First-principles data

crystal & symmetry & experiment & method & theoretical band gap [eV] \\
\hline
zircon-type ScPO$_{4}$ & I4$_{1}$/amd & optical gap 7.0 eV (single crystal, excitonic) & DFT (r2SCAN) & 5.2 \\